Calculated properties

compound; space group; system; functional; remark; result; experimental value
Ti₃NbCo₈; R3m; biaxial ε∥ = +3%, (112̄0) plane; DFT (PBEsol); -; "E_strain 26.79 meV atom⁻¹; ⟨σ∥⟩ (tension positive) 11.99 GPa"; -
Cd₄SSe₂Te; P3m1; -; DFT (PBEsol); -; lowest Γ-point phonon frequency excluding acoustic modes (imaginary reported as negative) 21.25 1/cm; -
BiAs₃Se₃Te₃; -; two-dimensional crystal; r2SCAN meta-GGA; -; "average nearest-neighbor distance 2.680 Å; thickness between the outermost atoms 7.160 Å; length of lattice vector a 3.974 Å; b-axis lattice constant 7.002 Å; mean distance d_avg of the 6 nearest atoms from the As site 2.886 Å"; -
AlGaHfMoO₈; Cm; biaxial ε∥ = +1.2%, (010) plane; vdW-DF-C09; -; "E_strain 3.542 meV atom⁻¹; ⟨σ∥⟩ (tension positive) 3.699 GPa"; -
L12 Fe₃Ga; -; FM; r2SCAN meta-GGA; -; mean atomic volume 12.2 A^3/atom; Fe3Ga (Pm-3m): volume = 12.45 Å³/atom (diffraction)
B2 NiMn; -; -; DFT (PBEsol); -; mean atomic volume 11.8 A^3/atom; volume = 13.23 Å³/atom (diffraction)
CoF2; P42/mnm; -; DFT (PBEsol); -; heat of formation -1.62 eV per atom; formation enthalpy = -692 kJ/mol (single crystal, 298 K)
Ga₈TeSe₇; P3m1; -2.4% (0001) biaxial strain, out-of-plane dimension fixed; PET-OMat-S+D3(BJ) (machine-learned potential); -; "E_strain 10.57 meV atom⁻¹; ⟨σ∥⟩ (tension positive) -2.957 GPa"; -
Lu4ScGaAl2O12; R3; +2.4% uniaxial strain along [1-100], other dimensions held; DFT (PBEsol); -; "average nearest-neighbor distance 2.013 Å; shortest O–neighbor distance in the first coordination shell 1.941 Å; distance from oxygen to the furthest atom in its first coordination sphere 2.334 Å"; -
Ba₂TiPbO₆; Fm3̄m; -; DFT (PBEsol); -; "G_VRH 86.33 GPa; E_VRH 216.5 GPa; elastic modulus C11 265.3 GPa; elastic modulus C12 87.39 GPa; elastic modulus C44 84.63 GPa"; -
tetragonal lead titanate; -; under uniaxial strain of +0.8% in the [001] direction; DFT (PBE); without LO-TO splitting; top zone-centre optical mode 752 1/cm; unstrained PbTiO3 (tetragonal perovskite, P4mm): highest zone-centre phonon = 626.8 cm⁻¹ (ceramic, 300 K, unpolarised Raman)
Ti₂Nb₃CrN₆; Cm; -; DFT (PBE); -; "electronic density of states near the Fermi level (within about 0.4 eV) 0.497 states/eV per atom; spin polarisation of the electronic states near the Fermi level 6.49 %; maximum site-projected spin moment 1.990 Bohr magnetons"; -
SiSn; R3m; -3% (0001) biaxial strain, out-of-plane dimension fixed; DFT (PBE); doubtful; electron effective mass m* 0.23 m_0; -
vacancy-ordered double perovskite cesium hexachlorostannate; -; -; HSE06@PBE; -; calculated energy gap 3.97 eV; band gap = 3.9 eV (vacancy-ordered double perovskite)
Sr2SbVO6; Pm; -; DFT (PBE); -; "shortest Sr–neighbor distance in the first coordination shell 2.534 Å; distance from strontium to the furthest atom in its first coordination sphere 2.832 Å"; -
CdZnSSe; P3m1; -; DFT (PBEsol); -; calculated energy gap 0.72 eV; Cd0.5Zn0.5S0.5Se0.5 (wurtzite, P63mc): band gap = 2.43 eV (film, 300 K, optical transmission)
MnAl₄Sn; C222₁; -; DFT (PBE); -; mean atomic volume 17.1 A^3/atom; -
LiAu₂Sb₂; I4/mmm; -; DFT (PBEsol); -; electronic density of states near the Fermi level (within about 0.2 eV) 0.284 states/eV per atom; -
HfTi3O8; C222; +2.25% uniaxial strain along [100]; DFT (PBEsol); -; electron effective mass m* 0.65 m_0; -
LiLaSnP₂; Pmmm; -; DFT (PBEsol); -; electronic density of states near the Fermi level (within about 0.2 eV) 0.304 states/eV per atom; -
Sr2SnZrO6; Amm2; -; MACE-MPA-0 (machine-learned potential); -; heat of formation -2.85 eV per atom; -
zinc-blende CdSe; F-43m; -; r2SCAN+rVV10; -; mean atomic volume 28.5 A^3/atom; CdSe (P63mc): volume = 28.05 Å³/atom (diffraction)
SnSiC₂; P6₃mc; -; DFT (PBE); -; heat of formation 0.41 eV per atom; -
Ga₃PAs₂; Imm2; -; GW (G₀W₀@PBE); -; calculated min. direct gap 1.744 eV; -
scandium niobate (ScNbO₄); Cmmm; -; DFT (PBE); -; mean atomic volume 12.1 A^3/atom; -
La₃NbO₇; Cmcm; under uniaxial strain of -4.5% in the [100] direction; vdW-DF; -; calculated energy gap 2.89 eV; unstrained La3NbO7 (phase not stated): band gap = 3.9 eV (powder)
rhombohedral antimony; R3̄m; biaxial ε∥ = +2%, (0001) plane; PBE+D3; -; lowest Γ-point phonon frequency excluding acoustic modes (imaginary reported as negative) 85.55 1/cm; -
B2 PdIn; -; under an applied pressure of 2.5 GPa; PET-MAD-S 1.6 (machine-learned potential); -; mean atomic volume 17.2 A^3/atom; -
HT-clinoenstatite magnesium metasilicate; -; -; MACE-MPA-0 (machine-learned potential); -; mean atomic volume 11.2 A^3/atom; MgSiO3 (Pbca): volume = 10.42 Å³/atom (diffraction)
Fe5Co3; C2/m; -1.2% biaxial strain in the (001) plane; DFT (PBEsol); -; "electronic density of states near the Fermi level (within about 0.2 eV) 0.782 states/eV per atom; spin polarisation of the electronic states near the Fermi level -39.90 %; maximum site-projected spin moment 2.507 Bohr magnetons; ⟨σ∥⟩ (tension positive) -5.074 GPa"; -
HfZrSe3Te; P21/m; -; DFT (PBE); -; electronic density of states near the Fermi level (within about 0.4 eV) 0.197 states/eV per atom; -
CuAu2In3; P3m1; -; PET-OMat-S (machine-learned potential); doubtful: it relaxed to a cell whose proportions differ from the given one's by over 8%; heat of formation -0.01 eV per atom; -